Calculated properties

Q: What does PBEsol+D3 give for Al3NP2 (space group Imm2) (at 15 GPa)?
A: The volume is 14.7 Å³/atom.

Task: estimate the N12 result for Heusler Co2MnGa (space group Fm-3m) (+2% biaxial strain in the (111) plane, other dimensions held).
Answer: density of states within about 0.2 eV of the Fermi level 0.577 states/eV per atom, mean Fermi velocity 1.809 10⁵ m/s, spin polarisation near the Fermi level 70.29 %, largest spin moment on one atom 2.673 μB, energy relative to the unstrained cell 13.04 meV/atom and mean in-plane stress, positive in tension 9.129 GPa
In experiments on unstrained Co2MnGa (L21, Fm-3m), the ordered moment is 3 μB (for Mn).

Task: estimate the r²SCAN result for Ba2Lu2O5 (space group P4/mmm) (-1.5% biaxial strain in the (001) plane).
Answer: mean electronic relative permittivity 4.029, long-wavelength refractive index (mean over directions) 2.007 and birefringence (extraordinary less ordinary index) 0.029

Q: What does MACE-MPA-0 (machine-learned potential) give for Mg2OsRuO8 (space group P2)?
A: The shear modulus (Hill average) is 51.80 GPa, the Young's modulus (Hill average) is 134.8 GPa, the highest zone-centre vibration of the computed cell is 747.7 cm⁻¹, the energy of mixing from MgRuO4 and MgOsO4 in the P2/c structure is -13.85 meV/atom, the Poisson's ratio (Hill average) is 0.301 and the longitudinal speed of sound in a polycrystal is 5.609 km/s.

Task: estimate the TM result for hexagonal BaBr2 (space group P-62m) (+3% uniaxial strain along [1-100]).
Answer: calculated band gap 3.72 eV

Task: estimate the HSE06 result for Sn2Ge4Se2Te3S (space group Cm) (remark: doubtful: the cell and its end members may not have kept one structure).
Answer: energy of mixing from SnGe2SeTe2 and SnGe2SeS2 in the P3m1 structure 14.65 meV/atom

Q: What does PET-OMat-S+D3(BJ) (machine-learned potential) give for MgIn2S4 (space group I-42m)?
A: The elastic constant C44 is 23.77 GPa and the Poisson's ratio (Hill average) is 0.286.

Task: estimate the GGA-PBEsol result for CsAuClF2 (space group C2/m).
Answer: formation energy -1.53 eV/atom

Q: What does PET-MAD-S 1.6 (machine-learned potential) give for Cs2KSc3Te6 (space group C2/m)?
A: The bulk modulus is 32 GPa.

Task: estimate the GGA-PBEsol result for InGa3BSb5 (space group R3m).
Answer: lowest optical phonon at the zone centre (negative if imaginary) 28.62 cm⁻¹

Task: estimate the MACE-MPA-0 (machine-learned potential) result for LuPO4 (space group P4/nbm).
Answer: formation energy -3.05 eV/atom
Experimentally, LuPO4 (I41/amd) has a formation enthalpy of -1956 kJ/mol (powder, 298.15 K, oxide-melt solution calorimetry).

Task: estimate the GGA-PBEsol result for Ti3C2N (space group P-3m1) (+1.6% uniaxial strain along [1-100]).
Answer: density of states within about 0.2 eV of the Fermi level 0.237 states/eV per atom, energy relative to the unstrained cell 3.755 meV/atom and uniaxial stress, positive in tension 7.704 GPa

Q: What does AM05 give for MgZnSSe (space group Pmm2)?
A: The calculated smallest direct gap is 2.063 eV.

Task: estimate the HISS+SOC result for BaHBrCl (space group Pm) (at 2 GPa).
Answer: calculated band gap 6.91 eV

Q: What does r²SCAN give for LiSe (space group P-1)?
A: The volume is 21.1 Å³/atom.

Task: estimate the SevenNet-l3i5 (machine-learned potential) result for AlRuGa (space group Pmmm).
Answer: bulk modulus 127 GPa